DFT results

Ra3Sn2Te6 (R-3c, No. 167)
functional: hybrid DFT (HSE06)
calculated band gap: 1.6 eV

Cu2ZnSnTe3Se (Cm, No. 8), (10-1)-oriented surface
functional: r2SCAN+rVV10
surface energy: 0.5 J/m2

Hg8Cd7PdO16 (P-1, No. 2), no spin
functional: hybrid DFT (HSE06)
calculated band gap: 1.4 eV

MgFe6Ge6 (P6/mmm, No. 191), (10-10)-oriented surface
functional: DFT (r2SCAN)
surface energy: 1.3 J/m2

CdZnSeS (I212121, No. 24)
functional: r2SCAN+rVV10
calculated band gap: 1.6 eV
experiment: Cd0.5Zn0.5S0.5Se0.5 (wurtzite, P63mc): band gap 2.43 eV (film, 300 K, optical transmission)

Ba11Ti8O26(O2) (Pmmm, No. 47)
functional: r2SCAN+U+rVV10
mean surface energy of the equilibrium shape: 0.72 J/m²
share of the equilibrium shape on its main form of face: 59 %

K2MgSnSe2S2 (P-421m, No. 113)
functional: DFT (PBEsol)
net moment: 0.0 μB/atom

Sn5Sb2Te8 (I4/mmm, No. 139)
functional: DFT (r2SCAN)
bulk modulus: 43 GPa

Ti2CN (I41/amd, No. 141)
functional: DFT (r2SCAN)
calculated band gap: 0.0 eV

NiPdSi2 (P21/m, No. 11), (11-1)-oriented surface, no spin
functional: DFT (r2SCAN)
surface energy: 1.5 J/m2

Ca3Si2Te6 (P-31c, No. 163)
functional: DFT (r2SCAN)
bulk modulus: 23 GPa

GeNb6O16 (Cc, No. 9)
functional: DFT (r2SCAN)
density: 5.19 g/cm³
energy above competing phases: 8 meV/atom
cohesive energy: 6.57 eV/atom

InAl2Cl7 (C2, No. 5)
functional: DFT (r2SCAN)
density: 2.26 g/cm³
energy above competing phases: 18 meV/atom
cohesive energy: 3.51 eV/atom

La4Al3O10 (I4/mmm)
functional: DFT (r2SCAN)
mean surface energy of the equilibrium shape: 1.22 J/m²
flatness of the equilibrium shape: 1.32
elongation of the equilibrium shape: 1
sphericity of the equilibrium shape: 0.92
formation energy of a 5 nm particle: -3.406 eV per atom

orthorhombic perovskite SrTcO3 (Pnma, No. 62)
functional: DFT (r2SCAN)
volume: 12 Å³/atom

LiGaO2 (lithium gallate) (I41/amd, No. 141)
functional: r2SCAN+rVV10
volume: 9 Å³/atom
experiment: LiGaO2 (Pna21): volume 10.75 Å³/atom (diffraction)

Mg2Hf5O12 (P-1, No. 2), (111)-oriented surface, against: GaAs
functional: DFT (r2SCAN)
semilocal ionisation energy: 7.27 eV
semilocal electron affinity: 2.10 eV

Cu2ScGaO4 (P2/m, No. 10)
functional: hybrid DFT (HSE06)
calculated band gap: 2.9 eV

KInTe2 (R-3m, No. 166)
functional: r2SCAN+rVV10
density: 5.06 g/cm³
energy above competing phases: 109 meV/atom
cohesive energy: 2.90 eV/atom

Pd2Cu10AgAu11 (P4mm, No. 99)
functional: DFT (r2SCAN)
net moment: 0.0 μB/atom

Bi4Se3S3 (Pmc21, No. 26)
functional: r2SCAN+rVV10
density: 7.29 g/cm³
energy above competing phases: 11 meV/atom
cohesive energy: 3.17 eV/atom

MgNiIn4Al4F30 (P-1, No. 2), no spin
functional: r2SCAN+rVV10
volume: 12 Å³/atom

Hf3Zr3Os4Tl3 (I4mm)
functional: DFT (r2SCAN)
volume: 20 Å³/atom

Rb2CuSb (Cmcm, No. 63)
functional: DFT (r2SCAN)
net moment: 0.0 μB/atom